{"compound": "ZnMn2F6 (zinc manganese fluoride)", "space_group": "C2/m, No. 12", "method": "PBE", "volume per atom [Å³/atom]": 13.1}
{"compound": "CaMnN2", "space_group": "R-3m", "method": "HSE06", "magnetic moment per atom [μB per atom]": 0.00}
{"compound": "Cs-Pt-Pb compound CsPt3Pb", "space_group": "P-3m1, No. 164", "system": "non-spin-polarized", "method": "r2SCAN", "volume per atom [Å³/atom]": 35.4}
{"compound": "CaAuI (calcium gold iodide)", "space_group": "P4/nmm, No. 129", "method": "vdW-DF-cx", "formation enthalpy [eV atom⁻¹]": -1.05}
{"compound": "V2BeB2 (vanadium beryllium boride)", "space_group": "P4/mbm, No. 127", "method": "r2SCAN", "volume per atom [Å³/atom]": 8.9}
{"compound": "AgGaSeS", "space_group": "Cc, No. 9", "method": "PBE", "magnetic moment per atom [μB per atom]": 0.00}
{"compound": "Rb2MgHfS4 (rubidium magnesium hafnium sulfide)", "space_group": "C2, No. 5", "method": "DD-r²SCANH with spin-orbit coupling", "calculated energy gap [eV]": 5.39}
{"compound": "YBi2O4Br", "space_group": "P4/mmm, No. 123", "method": "HSE06", "calculated E_g^dir [eV]": 2.86}
{"compound": "KHfIO6", "space_group": "P4/nmm, No. 129", "method": "r2SCAN", "volume per atom [Å³/atom]": 13.5}
{"compound": "chromium diselenide", "space_group": "I-42d, No. 122", "method": "PBE", "formation enthalpy [eV atom⁻¹]": -0.20}
{"compound": "LaRe4B4 (lanthanum rhenium boride)", "space_group": "P4_2/n, No. 86", "method": "r2SCAN", "volume per atom [Å³/atom]": 13.2}
{"compound": "Fe2O(AsO4)", "space_group": "I4_1md, No. 109", "method": "a study of an altermagnet's splitting in HSE06 (with r²SCAN's k-mesh correction)", "remark": "from a coarse k-mesh", "HSE06 mean altermagnetic band splitting [eV]": 0.153}
{"compound": "Na2CeF6 (sodium cerium fluoride)", "space_group": "P321, No. 150", "method": "r2SCAN", "ρ_calc [g/cm^3]": 4.43, "formation energy ΔE_cp relative to the most competing phases [meV atom⁻¹]": -38, "cohesive energy of the solid [eV atom⁻¹]": 4.86}
{"compound": "Ta2CCl2", "space_group": "R-3m, No. 166", "method": "r²SCAN+rVV10", "formation enthalpy [eV atom⁻¹]": -1.06}
{"compound": "Y2Ir5B4 (yttrium iridium boride)", "space_group": "P4/mmm, No. 123", "method": "r2SCAN", "formation enthalpy [eV atom⁻¹]": -0.55}
{"compound": "Ca-Zn-Sn compound CaZnSn", "space_group": "P6_3mc, No. 186", "experiment": "volume = 23.86 Å³/atom (diffraction)", "method": "r²SCAN+rVV10", "volume per atom [Å³/atom]": 23.2}
{"compound": "TaSiI3Cl5", "space_group": "Pm, No. 6", "method": "r²SCAN+rVV10", "magnetic moment per atom [μB per atom]": 0.00}
{"compound": "Hf3Rh2IrBi3", "space_group": "P3m1", "method": "PBE", "magnetic moment per atom [μB per atom]": 0.00}
{"compound": "CsCO", "space_group": "I4/mmm, No. 139", "method": "HSE06", "calculated energy gap [eV]": 3.66}
{"compound": "Nb3Co3Be2P (niobium cobalt beryllium phosphide)", "space_group": "P-6, No. 174", "method": "r2SCAN", "formation enthalpy [eV atom⁻¹]": -0.48}
{"compound": "WNi3P2 (tungsten nickel phosphide)", "space_group": "P2_1/m, No. 11", "method": "PBE", "magnetic moment per atom [μB per atom]": 0.00}
{"compound": "K-Ag-Bi compound K3Ag3Bi2", "space_group": "R-3m, No. 166", "method": "r2SCAN", "calculated energy gap [eV]": 1.32}
{"compound": "Li2MgS2 (lithium magnesium sulfide)", "space_group": "P4_2/mcm, No. 132", "method": "r2SCAN", "calculated E_g^dir [eV]": 4.34}
{"compound": "Sr2CuMnO3S", "space_group": "P4/nmm, No. 129", "method": "r2SCAN", "formation enthalpy [eV atom⁻¹]": -2.22}